- Ge$_{2}$ZrTiO$_{8}$ in P2, ε$_{biax}$ = -0.75% in the (001) plane: r2SCAN meta-GGA a-axis length 5.328 angstrom, lattice parameter b 5.347 angstrom, c lattice constant 5.555 angstrom, density 4.927 g/cm3, average nearest-neighbor distance 1.895 angstrom, shortest bond length from Ge to its first coordination sphere 1.853 angstrom
- Sr2VAlO5 in Ima2: PBE+U a-axis length 15.10 angstrom, lattice parameter b 5.810 angstrom, c lattice constant 5.570 angstrom
- maricite sodium manganese(II) phosphate in Pnma, ε$_{biax}$ = -0.5% in the (100) plane: r2SCAN meta-GGA (remark: not the ground state) a-axis length 10.55 angstrom, lattice parameter b 6.299 angstrom, c lattice constant 4.953 angstrom, density 3.488 g/cm3, average nearest-neighbor distance 1.735 angstrom, shortest bond length from P to its first coordination sphere 1.529 angstrom; vs measured: NaMnPO4 (Pnma): a = 10.528, b = 6.321, c = 4.985 Å (on the paper's own axes); unstrained NaMnPO4 (natrophilite, olivine type, Pnma): density 3.41 g/cm³ (measured specific gravity, natural mineral)
- InGaSeS in P3m1, at 4 GPa: PBE+D3(BJ) a-axis length 3.717 angstrom, c lattice constant 15.40 angstrom, density 5.329 g/cm3, average nearest-neighbor distance 2.471 angstrom, shortest bond length from In to its first coordination sphere 2.486 angstrom, distance from In to its farthest first-shell neighbor 2.580 angstrom
- WMo$_{3}$N$_{4}$ in P-3m1, ε$_{biax}$ = -2% in the (0001) plane: DFT (PBE) a-axis length 2.800 angstrom, c lattice constant 11.59 angstrom, density 11.13 g/cm3, average nearest-neighbor distance 2.154 angstrom, shortest bond length from N to its first coordination sphere 2.133 angstrom, distance from N to its farthest first-shell neighbor 2.203 angstrom
- Hf$_{2}$GeSiO$_{8}$ in Cmm2: r2SCAN meta-GGA a-axis length 6.412 angstrom, lattice parameter b 6.456 angstrom, c lattice constant 6.036 angstrom, density 7.785 g/cm3, average nearest-neighbor distance 1.870 angstrom, shortest bond length from O to its first coordination sphere 1.787 angstrom
- W$_{4}$Mo$_{3}$ in C2/m, +0.75% uniaxial deformation along [001]: DFT (PBEsol) a-axis length 9.424 angstrom, lattice parameter b 4.434 angstrom, c lattice constant 5.258 angstrom, density 15.55 g/cm3, average nearest-neighbor distance 2.721 angstrom, shortest bond length from W to its first coordination sphere 2.720 angstrom
- Pt$_{3}$SSe$_{5}$ in P3m1, ε$_{biax}$ = -1.5% in the (0001) plane: PBE+D3(BJ) a-axis length 3.685 angstrom, c lattice constant 14.65 angstrom, density 9.758 g/cm3, average nearest-neighbor distance 2.491 angstrom, shortest bond length from Pt to its first coordination sphere 2.435 angstrom, distance from Pt to its farthest first-shell neighbor 2.509 angstrom
- Ti$_{2}$TaCo$_{3}$ in Cm: r2SCAN meta-GGA a-axis length 11.31 angstrom, lattice parameter b 3.668 angstrom, c lattice constant 7.734 angstrom, density 9.392 g/cm3, average nearest-neighbor distance 2.454 angstrom, conventional unit cell angle β 91.27 deg
- Cr$_{3}$MnTe$_{4}$ in P2/m: DFT (PBEsol) (remark: doubtful) a-axis length 5.929 angstrom
- FeCoF$_{4}$ in Cmmm, -0.8% uniaxial deformation along [010]: DFT (PBE) a-axis length 6.685 angstrom, lattice parameter b 6.735 angstrom, c lattice constant 3.260 angstrom, density 4.317 g/cm3, average nearest-neighbor distance 2.019 angstrom, shortest bond length from Fe to its first coordination sphere 2.009 angstrom
- PtNiGeSi in Pmn21, -0.8% uniaxial strain along [001]: DFT (PBEsol) a-axis length 3.506 angstrom, lattice parameter b 5.525 angstrom, c lattice constant 5.801 angstrom, density 10.47 g/cm3, average nearest-neighbor distance 2.396 angstrom, shortest bond length from Ge to its first coordination sphere 2.427 angstrom
- ZrTiN$_{2}$ in P-6m2: r2SCAN meta-GGA a-axis length 3.069 angstrom, c lattice constant 5.305 angstrom, density 6.412 g/cm3, average nearest-neighbor distance 2.194 angstrom
- Ni$_{2}$AgCuAl$_{2}$ in Amm2, ε$_{biax}$ = +2.4% in the (001) plane: DFT (PBEsol) a-axis length 4.121 angstrom, lattice parameter b 5.327 angstrom, c lattice constant 8.445 angstrom, density 6.140 g/cm3, average nearest-neighbor distance 2.454 angstrom, shortest bond length from Al to its first coordination sphere 2.435 angstrom
- ε-titanium dihydride in I4/mmm, ε$_{biax}$ = +0.5% in the (110) plane: DFT (PBEsol) a-axis length 3.173 angstrom, c lattice constant 4.156 angstrom, density 3.960 g/cm3, average nearest-neighbor distance 1.896 angstrom, shortest bond length from H to its first coordination sphere 1.896 angstrom, distance from H to its farthest first-shell neighbor 2.258 angstrom; vs measured: unstrained TiH2 (I4/mmm): a = 3.163, c = 4.391 Å; unstrained TiH2 (tetragonal, I4/mmm): density 3.9 g/cm³
- copper scandium oxide (CuScO$_{2}$) in P-6m2: DFT (PBEsol) a-axis length 3.624 angstrom, c lattice constant 4.234 angstrom, density 4.844 g/cm3, average nearest-neighbor distance 2.092 angstrom, shortest bond length from Sc to its first coordination sphere 2.092 angstrom, distance from Sc to its farthest first-shell neighbor 2.117 angstrom
- InY$_{2}$AlN$_{4}$ in P3m1: DFT (PBEsol) a-axis length 3.597 angstrom, c lattice constant 10.98 angstrom, density 5.070 g/cm3, average nearest-neighbor distance 2.084 angstrom, shortest bond length from In to its first coordination sphere 2.169 angstrom, distance from In to its farthest first-shell neighbor 2.175 angstrom
- Cd$_{4}$Se$_{2}$STe in Pmm2, +1.5% uniaxial deformation along [100]: r2SCAN meta-GGA a-axis length 4.438 angstrom, lattice parameter b 8.767 angstrom, c lattice constant 6.073 angstrom, density 5.392 g/cm3, average nearest-neighbor distance 2.631 angstrom, shortest bond length from Se to its first coordination sphere 2.661 angstrom
- TiTaSi4 in F222, +1.5% uniaxial strain along [100]: r2SCAN meta-GGA a-axis length 4.859 angstrom, lattice parameter b 8.294 angstrom, c lattice constant 8.559 angstrom, density 6.570 g/cm3, average nearest-neighbor distance 2.538 angstrom, shortest bond length from Ta to its first coordination sphere 2.587 angstrom
- BiSb$_{3}$Te$_{6}$ in Cm, ε$_{biax}$ = -1% in the (001) plane: PBE+D3(BJ) a-axis length 15.07 angstrom, lattice parameter b 4.212 angstrom, c lattice constant 9.826 angstrom, density 7.155 g/cm3, average nearest-neighbor distance 2.912 angstrom, shortest bond length from Sb to its first coordination sphere 2.874 angstrom
- SrZr$_{3}$O$_{6}$ in R32: DFT (PBEsol) a-axis length 5.923 angstrom, c lattice constant 12.86 angstrom, density 5.830 g/cm3, average nearest-neighbor distance 2.101 angstrom, shortest bond length from O to its first coordination sphere 2.041 angstrom, distance from O to its farthest first-shell neighbor 2.257 angstrom
- DyY in P-6m2: DFT-LDA a-axis length 3.478 angstrom, c lattice constant 5.501 angstrom, density 7.242 g/cm3, average nearest-neighbor distance 3.406 angstrom, minimum distance from Y to any other atom 3.406 angstrom
- Sc5Al2N7 in C2/m, -0.5% biaxial strain in the (001) plane: DFT (PBEsol) a-axis length 10.15 angstrom, lattice parameter b 3.064 angstrom, c lattice constant 9.356 angstrom, density 4.326 g/cm3, average nearest-neighbor distance 2.136 angstrom, shortest bond length from N to its first coordination sphere 2.098 angstrom
- TiRuAl2 in Fm-3m, at 4.5 GPa: DFT (PBEsol) a-axis length 6.071 angstrom, density 6.023 g/cm3, average nearest-neighbor distance 2.629 angstrom, mean distance d$_{avg}$ of the 8 nearest atoms from the Ru site 2.629 angstrom
- HfZrCrN$_{3}$ in Imm2: DFT (PBEsol) (remark: doubtful) a-axis length 3.036 angstrom, lattice parameter b 3.536 angstrom, c lattice constant 11.90 angstrom, density 9.452 g/cm3, average nearest-neighbor distance 1.981 angstrom
- CuZr in Cm, +1% biaxial strain in the (001) plane: r2SCAN meta-GGA a-axis length 6.636 angstrom, lattice parameter b 8.314 angstrom, c lattice constant 5.202 angstrom, density 7.336 g/cm3, average nearest-neighbor distance 2.638 angstrom, shortest bond length from Zr to its first coordination sphere 2.646 angstrom; vs measured: unstrained CuZr (amorphous): density 7.404 g/cm³
- K$_{3}$Ag$_{3}$Bi$_{2}$ in P-6m2: r2SCAN meta-GGA a-axis length 5.446 angstrom, c lattice constant 9.867 angstrom, density 5.628 g/cm3, average nearest-neighbor distance 3.080 angstrom
- NaAgB$_{2}$Se$_{4}$ in I422, at 4 GPa: DFT (PBEsol) a-axis length 7.008 angstrom, c lattice constant 5.511 angstrom, density 5.746 g/cm3, average nearest-neighbor distance 2.237 angstrom, shortest bond length from Ag to its first coordination sphere 2.756 angstrom, distance from Ag to its farthest first-shell neighbor 2.987 angstrom
- HfPtS4 in P2/m: PBE+D3(BJ) a-axis length 5.633 angstrom, lattice parameter b 3.590 angstrom, c lattice constant 5.862 angstrom, density 7.035 g/cm3, average nearest-neighbor distance 2.441 angstrom, conventional unit cell angle β 92.28 deg
- SrPbZr2O6 in I-42m, -3% biaxial strain in the (001) plane: DFT (PBEsol) a-axis length 5.580 angstrom, c lattice constant 8.515 angstrom, density 7.179 g/cm3, average nearest-neighbor distance 2.167 angstrom, shortest bond length from Sr to its first coordination sphere 2.523 angstrom, distance from Sr to its farthest first-shell neighbor 2.790 angstrom
- AlB$_{5}$N$_{6}$ in R3: DFT (PBEsol) a-axis length 4.592 angstrom, c lattice constant 12.97 angstrom, density 3.471 g/cm3, average nearest-neighbor distance 1.590 angstrom, shortest bond length from B to its first coordination sphere 1.540 angstrom, distance from B to its farthest first-shell neighbor 1.678 angstrom
- Cd3F2Br4 in I4/mmm, +1.6% biaxial strain in the (001) plane: DFT (PBEsol) a-axis length 8.047 angstrom, c lattice constant 8.444 angstrom, density 4.220 g/cm3, average nearest-neighbor distance 2.410 angstrom, shortest bond length from F to its first coordination sphere 2.111 angstrom, distance from F to its farthest first-shell neighbor 2.111 angstrom